Within PBEsol, LaCuOS in P4/nmm, tetragonal is found to have an enthalpy of formation of -2.10 eV per atom.

Within BEEF-vdW, YNiC2 in Amm2 is found to have an enthalpy of formation of -0.33 eV per atom.

Within BLYP, WB4 in P63/mmc is found to have an enthalpy of formation of -0.17 eV per atom.

Within r2SCANh, defect chalcopyrite CdGa2S4 in I-4, tetragonal is found to have an enthalpy of formation of -0.88 eV per atom.

LiEuPSe4 in Ama2, orthorhombic was studied in RPBE (remark: it relaxed far from the starting structure), where its enthalpy of formation equals -0.86 eV per atom.

α-Mg3Sb2 was studied in RPBE, where its enthalpy of formation equals -0.38 eV per atom. As measured, it has a formation enthalpy of -68 kcal/mol.

Ru2VGe in Fm-3m, cubic was studied in optB88-vdW, where its enthalpy of formation equals -0.31 eV per atom.

LaNi in Cmcm, orthorhombic was studied in r2SCAN, where its enthalpy of formation equals -0.26 eV per atom. Experimentally, it has a formation enthalpy of -49.6 kJ/mol (298 K, high temperature calorimetry).

cubic Laves phase LaRu2 was studied in PBE, where its enthalpy of formation equals -0.09 eV per atom.

Within r2SCAN, HfAu3 in Pmmn, orthorhombic is found to have an enthalpy of formation of -0.51 eV per atom.

TlCr5Se8 in C2/m was studied in optB86b-vdW, where its enthalpy of formation equals -0.53 eV per atom.

Within revPBE+D3, alpha-Bi2O3 is found to have an enthalpy of formation of -1.22 eV per atom. In experiments on it, the formation enthalpy is -138 kcal/mol (298 K).

Within HSE06+D3, LiYbW2O8 in P2/c, monoclinic is found to have an enthalpy of formation of -2.50 eV per atom.

Within PET-OMat (a learned potential that was trained on PBE), at its own relaxed structure and not DFT's, D023 HfAl3 in I4/mmm, tetragonal is found to have an enthalpy of formation of -0.38 eV per atom. Measurements on it find a formation enthalpy of -148 kJ/mol (give or take 0.021, at 300 K, by direct drop calorimetry).

cubic La2O3 was studied in rVV10, where its enthalpy of formation equals -3.62 eV per atom. Experimentally, La2O3 (hexagonal, P-3m1) has a formation enthalpy of -1794.2 kJ/mol.

Within BEEF-vdW, C15 LuRh2 is found to have an enthalpy of formation of -0.72 eV per atom.

scacchite (MnCl2) was studied in LDA, where its enthalpy of formation equals -1.02 eV per atom. Experiment gives it a formation enthalpy of -112.6 kcal/mol.

Within BLYP, FeGa3 in P4_2/mnm, tetragonal is found to have an enthalpy of formation of -0.16 eV per atom. When FeGa3 (P42/mnm) is measured, the formation enthalpy is -99.2 kJ/mol, or -0.257 eV/atom (powder, 298 K, direct synthesis calorimetry).

rock salt AgCl was studied in BEEF-vdW, with its ensemble's spread, where its enthalpy of formation equals -0.59 eV per atom. Measurements on AgCl (Fm-3m) find a formation enthalpy of -127.1 kJ/mol (298 K).

Within r2SCAN+rVV10, corrected for spin-orbit coupling, lillianite Pb3Bi2S6 is found to have an enthalpy of formation of -0.44 eV per atom.

AlSb was studied in r2SCAN, where its enthalpy of formation equals -0.26 eV per atom. When it is measured, the formation enthalpy is -50.4 kJ/mol.

D024 TiPd3 in P6_3/mmc, hexagonal was studied in BLYP, where its enthalpy of formation equals -0.62 eV per atom. When TiPd3 (P63/mmc) is measured, the formation enthalpy is -260 kJ/mol.

NiAs-type PtPb was studied in HSE06, corrected for spin-orbit coupling, where its enthalpy of formation equals -0.27 eV per atom. In experiments on PtPb (P63/mmc), the formation enthalpy is -69 kJ/mol (give or take 0.034, by direct synthesis calorimetry).

NdTe2 in P4/nmm, tetragonal was studied in rVV10, where its enthalpy of formation equals -1.22 eV per atom.